Calculated properties

Formula, Space group, Case, Functional, Remark, Result, measured
Ba2VInAl2S8, P-42m, -, HSE06, -, calculated Eg 2.72 eV, -
In7Te, "Fm-3m, no. 225", "ε_[110] = +1.5%, uniaxial", r2SCAN, "doubtful: the k-mesh, or the interpolation on it, may be too coarse", mass density 6.927 g/cm3; average nearest-neighbor distance 3.392 angstrom; shortest In nearest-neighbour distance 3.392 angstrom; longest In–neighbour distance in the first coordination sphere 3.451 angstrom; mean transverse strain ε_trans -0.536 %, -
FeGa3Ir2, "P4/mmm, no. 123", lattice fixed to that of FeCo2Ga3, PET-OMat-S (machine-learned potential), -, GH 144.8 GPa; polycrystalline Young's modulus (Hill) 382.8 GPa; single-crystal elastic constant C11 544.1 GPa; single-crystal elastic constant C12 259.5 GPa; single-crystal elastic constant C13 270.5 GPa; single-crystal elastic constant C33 539.8 GPa, -
AuNaO2, "Cmcm, no. 63", "uniaxially strained by +3% along [010], zero transverse strain", PET-OMat-S (machine-learned potential), -, ΔE vs. the undeformed cell 4.252 meV atom⁻¹; longitudinal stress in uniaxial tension (+) or compression (−) 2.755 GPa, -
F6MnTi, "P-1, no. 2", "(010) biaxial strain, ε = -3%", HSE06, doubtful, CBM effective mass 5.69 mₑ, -
Ge2Mo, "Pnma, no. 62", -, PBEsol, -, ΘD (elastic) 499.6 K, -
MgTa2O6, P42/mnm, -, DSH, -, calculated Eg 5.34 eV, "optical gap = 4.28 eV (at an unstated temperature, from the absorption edge in transmission, on a single crystal)"
Nb3Te8V, "P-6m2, no. 187", -, PBEsol+DMFT, -, largest long-lived d-shell local moment in the paramagnetic state 0.906 μB; instantaneous d-shell moment (maximum over sites) 2.080 μB; quasi-particle mass in units of the bare band mass 1.413, -